Computed values

| Formula | Space group | Case | experiment | Method | Remark | Result |
|---|---|---|---|---|---|---|
| hcp iridium | #194 | neutral iridium self-interstitial (Ir_{i}), 36 atoms per supercell, pure elements as reference | - | MEAM (force field) | - | defect formation enthalpy ΔHf 18.1 eV |
| Cd5Zn5S2Te8 | #1 | neutral zinc self-interstitial (Zn_{i}), 40 atoms per supercell, pure elements as reference | - | PET-OMAD-S (machine-learned potential) | - | defect formation enthalpy ΔHf 1.2 eV |
| ordered AlP0.2As0.8 | #8 | - | - | PBEsol | - | lattice parameter a 13.22 angstrom; lattice constant b 3.988 angstrom; lattice constant c 9.764 angstrom; mass density 3.451 g/cc; mean nearest-neighbour (NN) spacing 2.425 angstrom; conventional unit cell angle β 119.5 degrees |
| TiNbC2 | #166 | (10-10)-oriented surface, 5.4 Å thick film | - | r²SCAN | - | work function Φ 4.0 eV |
| ordered AlP0.25As0.75 | #38 | neutral vacancy on the arsenic sublattice (V_{As}) (site 2 of 2), simulation box of 32 atoms | - | PBE | doubtful: the moment doesn't fit the electron count, so bands are partly filled on this k-mesh | computed maximum gap around the Fermi energy 0.626 eV; computed ε(lowest unoccupied) − ε(highest occupied) 0.000 eV |
| ordered Ba0.5Ca0.5F2 | #166 | (11-20)-oriented surface, 10.3 Å thick film | - | PBE0@PBE | - | valence band maximum below the vacuum level 8.5 eV |
| Al4P3As | R3m | - | - | LDA | - | effective mass of electrons 0.32 mₑ |
| K2NaNb3O9 | #156 | - | - | MACE-MPA-0 (machine-learned potential) | - | E_form -2.6 eV per atom |
| GaVC2 | #160 | (11-20)-oriented surface, 6.5 Å thick film | - | LDA | doubtful: it includes the strain energy of another functional's geometry | E_surf 2.2 J m-2 |
| tetragonal Zr2Fe | - | - | - | PET-OMat-S (machine-learned potential) | - | E_form -0.1 eV per atom |
| beta-trilithium phosphate | - | silicon dopant on a phosphorus site (Si_{P}), substitution level 1/4 | - | PBE | - | total spin moment per cell 1 μB; largest atomic spin magnetic moment 0.186 μB |
| 2H-WS2 | P63/mmc | sheet, 3 layers | WS2 (R3m): ionisation energy 5.74 eV (film, 1 layer) | HSE06@PBE | - | valence band maximum below the vacuum level 5.4 eV |
| ordered MoSe1.5Te0.5 | #164 | neutral vacancy on the tellurium sublattice (V_{Te}), simulation box of 36 atoms | - | HSE06@PBE | - | computed ε(lowest unoccupied) − ε(highest occupied) 0.699 eV |
| Cs2PdF6 | #225 | (110)-oriented surface, 9.5 Å thick film | - | PBEsol | - | E_vac − E_CBM 5.1 eV |
| Ga2AlInO6 | #146 | cadmium dopant on a gallium site (Cd_{Ga}) (site 2 of 2), substitution level 1/8 | - | PBEsol | - | lattice parameter a 5.110 angstrom; lattice constant c 13.80 angstrom; average distance from the dopant site to its 6 nearest neighbors 2.243 angstrom; relative change in volume per atom 2.448 % |
| indium(III) nitride | - | film with its surfaces parallel to the (10-10) planes, thickness of about 12 Å, with substitution of the outermost In by Ga | - | r²SCAN | - | E_vac − E_CBM 5.0 eV |
| Ti2CN | #166 | (11-20)-oriented surface, 8.9 Å thick film | - | LDA | - | E_surf 3.7 J m-2 |
| ordered W0.5Mo0.5S2 | #187 | antimony dopant on a molybdenum site (Sb_{Mo}), substitution level 1/4 | - | r²SCAN+D3(BJ) | doubtful | total spin moment per cell 0.927 μB |
| Co3PdAg5Sn3 | #156 | - | - | PBE | doubtful: it includes the strain energy of another functional's geometry | E_form 0.2 eV per atom |
| NiCuAl | Imm2 | (100) surface, 9.7 Å film | - | PBEsol | - | work function Φ 4.5 eV |
| NaBi | - | film with its surfaces parallel to the (110) planes, ~12 Å thick ({100} of the parent cubic lattice), outermost Na replaced by Ag | - | PW91 | - | work function Φ 4.2 eV |
| zirconium silicon sulfide | #129 | neutral vacancy on the silicon sublattice (V_{Si}), 24 atoms per supercell, pure elements as reference | - | PBE | doubtful: it includes the strain energy of another functional's geometry | defect formation enthalpy ΔHf 2.0 eV |
| TlTaS3 | #62 | (010)-oriented surface, 5.2 Å thick film | - | r²SCAN | - | E_vac − E_CBM 4.9 eV |
| ordered Cs0.25K0.75Br | #229 | - | - | SevenNet-l3i5 (machine-learned potential) | - | bulk modulus B0 15 GPa |
| Ge2Si | #156 | (11-20)-oriented surface, d_slab = 5.9 Å, hydrogen termination | - | r²SCAN | doubtful: it includes the strain energy of another functional's geometry | surface energy referenced to the bulk and molecular H2 0.265 J m-2 |
| HfSeTe | #156 | - | - | PW91 | doubtful: it includes the strain energy of another functional's geometry | E_form -1.1 eV per atom |
| FeCoB | #46 | - | - | PBE | - | net spin moment 1.1 μB per atom |
| AgAl | #166 | neutral silver on the aluminum site (Ag_{Al}), simulation box of 32 atoms | - | LDA | - | density of electronic states g(E) within roughly 0.4 eV on either side of the Fermi level 0.314 states/eV per atom |
| Hf2CN | #164 | (10-10)-oriented surface, 8.2 Å thick film | - | SevenNet-0 (machine-learned potential) | - | E_surf 2.0 J m-2 |
| WReSe4 | #2 | 2D sheet, thickness of 2 layers | - | PBE | doubtful: the cells may differ in a second way, such as a distortion that only some of them made, so their differences needn't come from the stated change | work function Φ 4.7 eV |
| TiO2(B) | C2/m | (110) surface, 7.2 Å film | - | PBE | - | mean nearest-neighbour (NN) spacing 1.822 angstrom; film thickness measured between the outermost atomic centers 6.318 angstrom; closest atom–atom distance 1.756 angstrom |
| Ru | Fm-3m | (111) surface, 6.5 Å film | - | PBE | doubtful: it includes the strain energy of another functional's geometry | E_surf 2.3 J m-2 |